First-principles data

When zincblende boron phosphide (space group F$\bar{4}$3m) is calculated with DFT-PBEsol, the mean lattice thermal conductivity at 300 K is 504.7 W/(m K) and the mean lattice thermal conductivity at 300 K with a single isotope of each element is 564.8 W/(m K). Experiment gives it a thermal conductivity of 350 W/(m K) (300 K).
When rutile-type iridium oxide (under an applied pressure of 12 GPa) is calculated with DFT-PBEsol, the lattice constant a is 4.414 Å, the lattice constant c is 3.146 Å, the density is 12.15 g/cm³, the mean distance to the nearest neighbour is 1.932 Å, the shortest distance from O to its first shell of neighbours is 1.932 Å and the longest distance from O to its first shell of neighbours is 1.972 Å. Measurements on IrO2 (P42/mnm) at ambient pressure find a = 4.517, c = 3.159 Å (powder, from Ir-Ir distances fitted to Ir L3-edge EXAFS) and a density of 11.7 g/cm³.
When MoAg$_2$ (space group Immm) (lattice fixed to that of MoPt$_2$) is calculated with BLYP, the net moment is 0.17 μB/atom.
We ran HSE06@PBE on AlBN2 (space group P-4m2) (+3% shear strain between [001] and [100]) and found that its computed smallest direct gap is 4.501 eV.
When B2 ZrRu (space group Pm-3m) is calculated with AM05, the density of states within about 0.2 eV of the Fermi level is 0.304 states/eV per atom, the mean Fermi velocity is 6.993 10⁵ m/s, the shear modulus (Hill average) is 87.20 GPa, the Young's modulus (Hill average) is 228.2 GPa, the elastic constant C11 is 359.7 GPa and the elastic constant C12 is 118.1 GPa.
When AlBAs$_2$ (space group R3m) ((0001) biaxial strain, ε = +1.6%) is calculated with MACE-MPA-0 (machine-learned potential), the energy relative to the unstrained cell is 4.063 meV/atom and the mean in-plane stress, positive in tension is 2.106 GPa.
When GaAlN$_2$ (space group P3m1) (+2.4% equibiaxial strain in (0001), other strain components zero) is calculated with DFT-PBEsol, the energy relative to the unstrained cell is 17.82 meV/atom and the mean in-plane stress, positive in tension is 10.66 GPa.
We ran DFT (r2SCAN) on AgCuAl$_2$ (space group P3m1) and found that its elastic constant C33 is 200.3 GPa, its elastic constant C44 is 34.07 GPa, its Drude plasma energy (mean over directions) is 6.709 eV, its Drude plasma energy (in the basal plane) is 6.848 eV, its Drude plasma energy (along c) is 6.422 eV and its resistivity times mean free path, ρλ (mean over directions) is 11.75 10⁻¹⁶ Ω m².
When In$_2$GaN$_3$ (space group I4/mmm) is calculated with DFT-PBEsol, the shear modulus (Hill average) is 110.2 GPa, the Young's modulus (Hill average) is 276.1 GPa, the elastic constant C11 is 355.2 GPa, the elastic constant C12 is 75.46 GPa and the elastic constant C13 is 131.1 GPa.
We ran HSE06@PBE on NaLi2F3 (space group Immm) and found that its computed band gap is 9.79 eV.
We ran PET-OMAD-S (machine-learned potential) on silicon carbide (space group P3m1) (uniaxially strained by +1% along [1$\bar{1}$00]) and found that its mean lattice thermal conductivity at 300 K is 289.2 W/(m K), its lattice thermal conductivity across the c axis at 300 K is 329.9 W/(m K), its lattice thermal conductivity along the c axis at 300 K is 208.0 W/(m K) and its mean lattice thermal conductivity at 300 K with a single isotope of each element is 323.0 W/(m K). Measurements on unstrained SiC (6H, P63mc) find a thermal conductivity of 273 W/(m K) (single crystal, along c, 300 K, semi-insulating). Measurements on unstrained SiC (hexagonal α, P63mc) find a thermal conductivity of 490 W/(m K) (single crystal, in the basal plane, 298 K). Measurements on unstrained SiC (α, P63mc) find a thermal conductivity of 490 W/(m K) (300 K).
We ran DFT-PBE on Mo (space group Im-3m) (+3% uniaxial strain along [111], other dimensions held) and found that its density of states within about 0.2 eV of the Fermi level is 0.626 states/eV per atom, its mean Fermi velocity is 7.906 10⁵ m/s, its Drude plasma energy (mean over directions) is 8.511 eV, its Drude plasma energy (in the basal plane) is 8.488 eV, its Drude plasma energy (along c) is 8.559 eV and its resistivity times mean free path, ρλ (mean over directions) is 6.109 10⁻¹⁶ Ω m². As measured, Mo (Im-3m) has a product of resistivity and mean free path of 7.7 10⁻¹⁶ Ω m² (film, 295 K, by Fuchs' model, Fuchs-Sondheimer fit of resistivity against thickness). As measured, unstrained Mo (Im-3m) has a plasma energy of 7.2 eV (295 K, Drude fit).
We ran PBEsol+D3 on BaMg$_2$Sb$_2$ (space group P$\bar{3}$m1) and found that its computed band gap is 0.79 eV.
When AuCu3-type ScGa$_3$ ((111) biaxial strain, ε = -1.5%) is calculated with DFT-PBEsol, the lowest optical phonon at the zone centre (negative if imaginary) is 131.5 cm⁻¹, the resistivity from phonons at 300 K (in the basal plane) is 11.83 μΩ cm, the resistivity from phonons at 300 K (along c) is 11.27 μΩ cm and the electrons' mean free path at 300 K is 9.045 nm.
We ran EAM (force field) on fcc lead and found that its longitudinal speed of sound in a polycrystal is 2.203 km/s, its transverse speed of sound in a polycrystal is 0.652 km/s and its elastic Debye temperature is 71.55 K. As measured, it has a longitudinal speed of sound of 1.96 km/s (298 K), a transverse speed of sound of 0.69 km/s (298 K) and a Debye temperature of 90 K (bulk value).
We ran DFT-PBE on zinc-blende ZnS (space group F-43m) (-2% biaxial strain in the (001) plane) and found that its energy relative to the unstrained cell is 4.633 meV/atom and its mean in-plane stress, positive in tension is -1.863 GPa.
When RbCl (space group Pm-3m) is calculated with PBEsol0, the computed band gap is 7.07 eV. Experimentally, RbCl (rocksalt, Fm-3m) has a band gap of 8.2 eV (80 K, direct, Γ15(3/2)-Γ1 interband threshold, optical absorption).
We ran SCAN on zincblende indium phosphide (space group F$\bar{4}$3m) and found that its volume is 25.5 Å³/atom. In experiments on InP (F-43m), the volume is 25.41 Å³/atom (diffraction).
When Cd2SSe (space group P-4m2) (-2.4% biaxial strain in the (001) plane) is calculated with DFT-PBEsol, the strain normal to the (001) plane is 3.429 %.
We ran DFT-PBEsol on rhombohedral germanium telluride ((0001) biaxial strain, ε = -2%) and found that its volume is 25.6 Å³/atom. Experiment gives unstrained GeTe (Fm-3m) a volume of 27.16 Å³/atom (diffraction).
When C15 ZrMo$_2$ (space group Fd$\bar{3}$m) ((001) biaxial strain, ε = -2.4%) is calculated with DFT-PBEsol, the density of states within about 0.2 eV of the Fermi level is 0.546 states/eV per atom, the Drude plasma energy (mean over directions) is 5.130 eV, the Drude plasma energy (in the basal plane) is 5.013 eV, the Drude plasma energy (along c) is 5.355 eV, the resistivity times mean free path, ρλ (mean over directions) is 11.39 10⁻¹⁶ Ω m² and the resistivity times mean free path, ρλ (in the basal plane) is 11.82 10⁻¹⁶ Ω m².
We ran DFT (r2SCAN) on rutile SnO2 (space group P42/mnm) (-2.4% biaxial strain in the (001) plane, other dimensions held) and found that its mean electron mass is 0.23 m_e. In the lab, unstrained SnO2 (P42/mnm) shows an electron mass of 0.3 m_e (density-of-states).
When Ti4C3N (space group Pm-3m) is calculated with DFT-PBEsol, the density is 5.148 g/cm³, the mean distance to the nearest neighbour is 2.135 Å, the lattice constant a is 4.271 Å, the mean distance from C to its 6 nearest neighbours is 2.135 Å and the mean distance from N to its 6 nearest neighbours is 2.135 Å.
We ran DFT-PBE on Cu$_4$BrCl$_3$ (space group P$\bar{4}$3m) and found that its mean electron mass is 0.19 m_e.
We ran DFT-PBEsol on AlBNAs (space group R3m) and found that its lattice constant a is 3.251 Å, its lattice constant c is 16.25 Å, its density is 4.243 g/cm³ and its mean distance to the nearest neighbour is 1.791 Å.
When MgZnO$_2$ (space group P$\bar{6}$m2) (uniaxially strained by -2% along [1$\bar{1}$00]) is calculated with DFT-PBEsol, the longitudinal speed of sound in a polycrystal is 6.857 km/s, the transverse speed of sound in a polycrystal is 3.355 km/s and the elastic Debye temperature is 502.6 K.
When alpha′-Ag$_3$In (space group Pm$\bar{3}$m) ((001) biaxial strain, ε = -1.5%) is calculated with MACE-MPA-0 (machine-learned potential) (remark: without LO-TO splitting), the top optical phonon is 138 cm-1.
We ran PBE+D3 on cadmium selenide (space group P6$_3$/mmc) and found that its computed band gap is 0.00 eV. Experiment gives CdSe (phase not stated) a band gap of 1.74 eV (bulk material).
We ran r²SCAN0 on PTO (space group P4mm) (+2.25% equibiaxial strain in (001), other strain components zero) and found that its computed band gap is 4.01 eV.
We ran rSCAN on CuRh (space group P4/mmm) and found that its density of states within about 0.4 eV of the Fermi level is 1.389 states/eV per atom.
When Ba$_2$SrHg$_3$ (space group P$\bar{3}$m1) is calculated with PET-OMAD-S (machine-learned potential), the bulk modulus is 28 GPa.
When rock-salt LaTe (space group Fm-3m) is calculated with WC, the computed band gap is 0.00 eV. In experiments on it, the band gap is 0 eV (NaCl type, a metal, no gap).